Computed values

1. Mg3SSeTe [P3m1, trigonal]: HSE03 calculated smallest valence-to-conduction band gap at the same k-point 2.057 eV
2. monoclinic MnCdO$_2$ [C2/m], +1.6% uniaxial strain along [100]: PBE+U (remark: doubtful) strain-induced change in total energy 1.427 meV/atom, σ (uniaxial, tension positive) 2.305 GPa
3. tetragonal Al$_2$Ni$_3$Mn [P4/mmm]: DFT (PBEsol) C$_{13}$ 155.8 GPa, C$_{33}$ 202.3 GPa, C$_{44}$ 125.7 GPa, highest spin magnetic moment among all atomic sites 3.418 μ_B, Poisson's ratio from the Hill-averaged bulk and shear moduli 0.340
4. MoWS$_2$Te$_2$, nanosheet, +4.8% biaxial strain in its plane: rev-vdW-DF2 orientationally averaged effective hole mass (harmonic average) 2.068 m₀, strain-induced change in total energy 55.51 meV/atom, average in-plane stress (tensile positive) 5.174 N/m
5. tetragonal TaO$_2$Br [P4/mmm]: DFT (PBEsol) (remark: doubtful: it includes the strain energy of another functional's geometry) heat of formation -2.2 eV/atom
6. orthorhombic Al$_3$CuCo$_2$W$_2$ [Pmmm], +0.75% biaxial strain in the (100) plane: DFT (PBE) longest center-to-vertex distance in the W coordination polyhedron 2.777 Å, ε$_⊥$ (normal to the (100) plane) -1.103 %
7. zincblende InP [F$\bar{4}$3m]: DFT (r2SCAN) V/N 26 A^3/atom [experimental value: volume 25.03 Å³/atom (diffraction)]
8. PtCoCuAl [P4mm]: DFT (r2SCAN) DOS within ~0.2 eV of E$_F$ 0.620 states/eV per atom, mean carrier speed at the Fermi energy 3.558 10⁵ m/s, spin polarisation of the electronic states near the Fermi level -39.12 %, highest spin magnetic moment among all atomic sites 1.399 μ_B